FePt4Zn (P4/mmm), (110) surface, 7.7 Å film
functional: r²SCAN
average DOS within approximately ±0.2 eV of the Fermi level: 0.610 states/eV per atom
spin polarization near the Fermi level: -17.27 %
highest spin magnetic moment among all atomic sites: 3.438 μB

Z-phase TaCrN (P4/nmm), (100) surface, 6.0 Å film
functional: PBEsol+DMFT
highest long-lived on-site d-electron moment in the paramagnetic (PM) phase: 0.818 μB
largest instantaneous d-electron local moment: 2.244 μB
quasiparticle mass renormalization: 1.387

Zn3Ni4Ge (I4/mmm, #139)
functional: HISS
average DOS within approximately ±0.2 eV of the Fermi level: 0.351 states/eV per atom

Sc2SiS (R-3m, #166)
functional: DFT-LDA
calculated bandgap: 0.00 eV

Pd (Fm-3m)
functional: GGA-PBEsol
volume per atom: 14.6 Å³/atom
experimental value: volume = 14.71 Å³/atom (diffraction)

Ga7Te10 (R32)
functional: DFT-LDA
calculated width of the largest electronic gap close to EF: 0.758 eV
calculated E_LUMO − E_HOMO: 0.758 eV

Co4Ir3(11-20) slab (R-3m, #166), slab thickness = 6.6 Å
functional: r²SCAN
E_vac − EF: 4.58 eV

V5Se3S (Cm, #8)
functional: HISS
calculated bandgap: 0.00 eV

Al3In4As2Sb5 (Cm, #8)
functional: r²SCAN
unit-cell parameter a: 7.664 Å
b lattice parameter: 4.425 Å
unit-cell parameter c: 25.51 Å

Mn2ZrLiSe6 (P-3m1, #164), neutral lithium-on-manganese antisite, 30 atoms per supercell
functional: HSE
average DOS within approximately ±0.4 eV of the Fermi level: 0.230 states/eV per atom
spin polarization near the Fermi level: 86.42 %
total magnetic moment per cell: 15 μB
highest spin magnetic moment among all atomic sites: 4.068 μB

SnPd8 (I4/mmm, #139)
functional: SevenNet-l3i5 (machine-learned potential)
elastic constant C44: 61.64 GPa
Poisson's ratio (Voigt–Reuss–Hill average): 0.376
isotropic aggregate VP: 4.374 km s⁻¹
polycrystalline shear wave velocity: 1.948 km s⁻¹
Debye characteristic temperature from elastic data: 259.5 K

CrLiKO4 (I-4, #82)
functional: GGA-PBEsol
calculated lowest direct band-gap energy E_dir: 3.109 eV